Simulation summary

Formula & Symmetry & System & Functional & Remark & Atomic volume [A^3/atom] & measured \\
\hline
In5AlAs3Sb3 & Amm2 & - & GGA-PBEsol & - & 24.4 & - \\
C4HN5 & P21/c & +1.5% uniaxial strain along [100] & r2SCAN+D3(BJ)-ATM & - & 12.4 & unstrained C4HN5 (P21/c): volume 12.52 Å³/atom (110 K, diffraction) \\
KTaO3 & R-3 & - & r²SCAN & - & 15.3 & KTaO3 (Pm-3m): volume 12.69 Å³/atom (298 K, diffraction) \\
tetragonal Cr2ZnGa & I4/mmm, #139 & - & PET-OMat-S (machine-learned potential) & - & 13.5 & - \\
In2AlSbAs2 & P-3m1 & - & BEEF-vdW & - & 24.3 & - \\
tetragonal LuNiSi & I41md, #109 & - & HISS & - & 17.1 & - \\
C8H21NO4S & P-1 & - & SevenNet-l3i5+D3(BJ) (machine-learned potential) & doubtful: the cell isn't fully relaxed & 8.0 & volume 8.43 Å³/atom (295 K, diffraction) \\
triclinic HgGaCl4 & P-1, #2 & +1.2% [100] uniaxial strain & CHGNet 0.3.0+D3(BJ) (machine-learned potential) & - & 27.1 & - \\
MnSbS2Br & C2/m & -1% biaxial strain in the (001) plane & GGA-PBEsol & - & 21.7 & unstrained MnSbS2Br (C2/m): volume 23.38 Å³/atom (diffraction) \\
rhombohedral CuS (copper(II) sulphide) & R3m, #160 & - & r²SCAN & - & 17.2 & CuS (P63/mmc): volume 16.97 Å³/atom (diffraction) \\
orthorhombic PtCo4Ni3 & Pmm2, #25 & biaxially strained by -2% in the (010) plane & EAM (force field) & - & 11.3 & - \\
triclinic Pd6CuAuIn2 & P-1, #2 & - & r²SCAN & - & 15.8 & - \\
tetragonal HfAu2 & I4/mmm, #139 & at 6 GPa & r²SCAN & - & 17.7 & - \\
rhombohedral PbIn2SnO6 & R-3, #148 & at 3 GPa & GGA-PBEsol & - & 15.3 & - \\
AlSb (aluminium antimonide) & - & - & SCAN & - & 29.2 & volume 28.86 Å³/atom (diffraction) \\
monoclinic FeSi (iron monosilicide) & P21/c, #14 & - & GGA-PBEsol & - & 10.7 & - \\
rhombohedral Sr4Pd2Au & R-3m, #166 & R-3m-ordered, unlike-pair fraction 100% & r²SCAN & - & 30.2 & - \\
trigonal Ca2MgS3 & P-3m1, #164 & - & BLYP & - & 22.2 & - \\
orthorhombic MoP2 (molybdenum diphosphide) & Cmc21, #36 & at 12 GPa & r²SCAN & - & 13.9 & - \\
PuRu2Si2 & Fmmm & +1.2% biaxial strain in the (001) plane & GGA-PBEsol & not the ground state & 16.4 & - \\
monoclinic Cs4CdZnSn2 & C2/m, #12 & - & MACE-MPA-0 (machine-learned potential) & doubtful: it relaxed to a cell whose proportions differ from the given one's by over 8% & 45.3 & - \\
tetragonal Nb5Se4 & I4/m, #87 & - & MACE-MPA-0 (machine-learned potential) & - & 19.0 & - \\
cubic Mg3Ni20B6 & Fm-3m, #225 & - & GGA-PBE & - & 10.1 & volume 10.18 Å³/atom (diffraction) \\
rhombohedral Ba2PtNi3 & R-3m, #166 & - & SG4 & - & 17.9 & - \\